Simulation summary

When Hf2ZrPt3Ni3Zn3 (Imm2, #44) is calculated with HSE12s, the atomic volume is 15 Å3/atom. When PbSc2SnO6 (R3, #146) is calculated with HISS, the calculated VBM–CBM gap is 4.1 eV. When Ti2CSi (P63/mmc) (+1.5% biaxial strain in the (0001) plane) is calculated with mBEEF, the atomic volume is 13 Å3/atom. We ran HSE06 on BSiGeP (Cc, #9) and found that its calculated VBM–CBM gap is 1.0 eV. When ScAsSe (I4/mmm) is calculated with HSE06, the shear modulus (VRH average) is 51.88 GPa, the Hill-averaged Young's modulus is 130.9 GPa, the elastic stiffness c11 is 167.6 GPa, the elastic stiffness c12 is 85.89 GPa, the elastic stiffness c13 is 39.71 GPa and the elastic stiffness c33 is 162.8 GPa. We ran HSE06 on Y3InO (Pm-3m, #221) and found that its Hill-averaged Poisson ratio is 0.260, its longitudinal acoustic velocity (polycrystalline average) is 4.976 km s⁻¹, its transverse sound velocity vt of the polycrystalline aggregate is 2.835 km s⁻¹ and its ΘD (elastic) is 336.6 K. We ran HSE06 on CoAgGaSe2S (P1, #1) (remark: not the ground state) and found that its magnetic moment per atom is 0.5 Bohr magnetons per atom. We ran PBEsol on NiRhF6 (R-3, #148) (+2.4% biaxial strain in the (0001) plane) and found that its electronic density of states near the Fermi level (within about 0.2 eV) is 0.743 states/eV per atom, its spin polarisation of the electronic states near the Fermi level is -67.18 %, its maximum atom-resolved spin moment is 1.743 μ_B, its strain energy is 1.946 meV/atom and its avg. in-plane stress (+ = tension) is 1.123 GPa. When BaInSb (P3m1, #156) is calculated with PBEsol on HSE06 bands + SOC, the mean mobility of electrons over crystal directions at room temperature is 87.65 cm2/V·s, the μe in the basal plane at room temperature is 110.9 cm2/V·s, the μn (∥ c, T = 300 K) is 41.09 cm2/V·s, the hole mobility μh at room temperature (averaged over directions) is 270.4 cm2/V·s, the basal-plane hole mobility at room temperature is 329.2 cm2/V·s and the μh (∥ c, 300 K) is 152.9 cm2/V·s. When Ba2GaO3Cl (P4/nmm, #129) is calculated with PBEsol, the lowest zone-centre optic mode frequency (negative when imaginary) is 41.06 cm-1, the one-third of the trace of the high-frequency dielectric tensor is 4.324, the long-wavelength refractive index n∞ averaged over polarisation directions is 2.079 and the birefringence n∥ − n⊥ relative to the optic axis is -0.079. When Heusler ZrNi2In is calculated with r²SCAN, the heat of formation is -0.4 eV/atom. We ran HSE06 on HgPbF6 (R-3, #148) (on the lattice of HgSnF6) and found that its calculated VBM–CBM gap is 3.1 eV. We ran r²SCAN on Li3Tl2Br5 (C2/m, #12) (-0.5% biaxial strain in the (001) plane) and found that its largest Br–ligand distance in the first coordination shell is 2.835 Å and its perpendicular strain ε⊥ along the (001) normal is 0.464 %. When 2H-gallium antimonide is calculated with HSE06 (remark: doubtful: it includes the strain energy of another functional's geometry), the heat of formation is -0.2 eV/atom. As measured, GaSb (F-43m) has a formation enthalpy of -41.9 kJ/mol. We ran HSE12s on SrAlN (P4/nmm) and found that its bulk modulus B0 is 72 GPa. We ran HSE06 on Mo4VRu (P4/mmm) (on the lattice of Nb4VRu) and found that its calculated VBM–CBM gap is 0.0 eV.